rock salt lithium iodide | r2SCAN0 (remark: without LO-TO splitting) | highest zone-center phonon 123 cm-1 [experiment: LiI (Fm-3m): highest zone-centre phonon 144 cm⁻¹ (film, far-infrared transmission)]